Computed values

compound, symmetry, case, measured, method, remark, result
PbSiO4, "Cmmm, no. 65", -, -, HISS, -, "calculated direct gap E_g,dir 2.800 eV"
Th3P4-type Ti3N4, -, -, -, r²SCAN, without LO-TO splitting, highest Γ-point phonon frequency 744 cm⁻¹
Cd2Zn3Se3Te2, "R3m, no. 160", "+1% biaxial strain in the (11-20) plane, other dimensions held", -, PET-OMat-S (machine-learned potential), -, lowest ω_opt(Γ) (< 0 if imaginary) 11.72 cm⁻¹
AgZn3, "I4/mmm, no. 139", on the lattice of PdZn3, -, N12, -, electronic density of states near the Fermi level (within about 0.2 eV) 0.267 states/eV per atom
Cd2ZnSeTe2, "P3m1, no. 156", -, -, Stillinger-Weber (force field), -, G_Hill 24.06 GPa; Young's modulus (Voigt–Reuss–Hill average) 62.28 GPa; C11 83.47 GPa; C12 33.92 GPa; C13 32.18 GPa; C33 90.48 GPa
BN, "P-6m2, no. 187", -, optical gap 6.04 eV (deep-UV cryogenic micro-photoluminescence of the exciton), HSE06, -, calculated energy band gap 5.67 eV
ScNbMoGa, "Cmm2, no. 35", -, -, HSE06, -, electronic density of states near the Fermi level (within about 0.4 eV) 0.491 states/eV per atom
SnO, "Pca21, no. 29", -, "SnO (P4/nmm): volume 18.13 Å³/atom (296 K, diffraction)", LDA, -, atomic volume 18.0 Å³ per atom